- Ca2MnTaO6 in P2_1/m: HSE06 highest spin moment of any atom 3.775 μB
- GaTaO4 in I4_1md, tungsten replacing tantalum (WTa), site fraction 1/8: r2SCAN+D3(BJ) (remark: doubtful: the result may have an error that comes from the set-up or the analysis) highest spin moment of any atom 0.506 μB
- zircon-type YbVO4: HSE06 highest spin moment of any atom 0.952 μB
- Cu2V2O7 in Fdd2, (010) surface, 5.1 Å film: HSE06 (remark: not the ground state) highest spin moment of any atom 0.727 μB
- α-NiMoO4: LDA highest spin moment of any atom 1.482 μB [lab value: ordered moment 1.62 μB (for Ni, 1.5 K, neutron powder diffraction)]
- double perovskite Ba2NiMoO6 in Fm-3m: HSE06 highest spin moment of any atom 1.734 μB [lab value: ordered moment 2.04 μB (for Ni, neutron powder diffraction)]
- HNiOCl in R3m, (010) surface, slab thickness = 6.5 Å: r2SCAN (remark: doubtful: the result may have an error that comes from the set-up or the analysis) highest spin moment of any atom 1.656 μB
- KMnCl3 in P4/mbm: SCAN+rVV10 (remark: not the ground state) highest spin moment of any atom 4.557 μB [lab value: KMnCl3 (α, Pnma): ordered moment 4.6 μB (for Mn)]
- Mg5NiO6 in C2/m: PBEsol highest spin moment of any atom 1.523 μB
- Ca6TiO8 in Fm-3m, nitrogen replacing oxygen (NO) (5-fold site), 6.25% N substitution: MS-PBEl (remark: doubtful: the cells may be in different spin or electronic states, so their differences needn't come from the stated change) highest spin moment of any atom 0.489 μB
- Cu2CoSiO5 in C2/m: r2SCAN highest spin moment of any atom 2.650 μB
- Cs2VF4 in I4/mmm, (001) surface, 14.6 Å film: vdW-DF-C09 (remark: not the ground state) highest spin moment of any atom 2.691 μB
- ZnVO3 in Cmcm, (010) surface, slab thickness = 15.2 Å: r2SCAN+rVV10 highest spin moment of any atom 0.787 μB
- LiOsF6 in R-3: TASK highest spin moment of any atom 2.454 μB
- In2AlN3 in P3m1, neutral indium-site vacancy (VIn) (site 3 of 4), simulation box of 36 atoms: r2SCAN (remark: doubtful) highest spin moment of any atom 0.508 μB
- PbMn2Cl6 in P-31m, (11-20) surface, 12.9 Å film: r2SCAN (remark: doubtful: the result may have an error that comes from the set-up or the analysis) highest spin moment of any atom 4.548 μB
- TiAu2Cu in P4/mmm, (110) surface, slab thickness = 4.2 Å: LDA+SOC (remark: doubtful) highest spin moment of any atom 0.732 μB
- Mo3VSe8 in P-6m2, neutral molybdenum-site vacancy (v_Mo) (site 1 of 2), simulation box of 36 atoms: HISS highest spin moment of any atom 1.333 μB
- cubic Y2O3 in Ia-3, Nb substituting for Y (site 1 of 2), 1 in 16: r2SCAN (remark: doubtful) highest spin moment of any atom 1.155 μB
- KGdTe2 in R-3m: HSE06 highest spin moment of any atom 7.064 μB
- CrPO5 in Cc, neutral P vacancy, 28-atom cell: r2SCAN (remark: doubtful) highest spin moment of any atom 0.366 μB
- D019 Co3Pt in P63/mmc, (0001) surface, 8.2 Å film: LDA highest spin moment of any atom 1.758 μB
- thortveitite-type Y2Si2O7, tungsten replacing yttrium (WY), site fraction 1/6: HSE06 (remark: doubtful) highest spin moment of any atom 1.766 μB
- Ga3VO7 in R3m, Ge substituting for Ga, 1 in 9: r2SCAN (remark: doubtful: two programs disagree under PBEsol) highest spin moment of any atom 0.927 μB
- YVO3 in Pnma, (001) surface, slab thickness = 5.2 Å: r2SCAN highest spin moment of any atom 1.503 μB
- Ca3CuRhO6 in C2/c, neutral interstitial lithium atom (Li_i), simulation box of 44 atoms: PBEsol highest spin moment of any atom 0.450 μB
- Mg2NiO3 in P-3m1: HSE06 highest spin moment of any atom 1.731 μB
- Ni2SiO4 in Fd-3m: LDA+U highest spin moment of any atom 1.692 μB [lab value: Ni2SiO4 (Pnma): ordered moment 2.03 μB (for Ni, 2 K, neutron powder diffraction)]
- Sn2NiF6 in P-3, nanosheet, 2-layer: HSE06 highest spin moment of any atom 1.794 μB
- Li3UO4 in I4/mmm, (100) surface, slab thickness = 4.4 Å: HSE06 highest spin moment of any atom 1.083 μB
- GdF3 in Pnma: PBEsol highest spin moment of any atom 6.899 μB
- CrSbS3 in Pnma, (001) surface, slab thickness = 6.3 Å: PBEsol highest spin moment of any atom 2.749 μB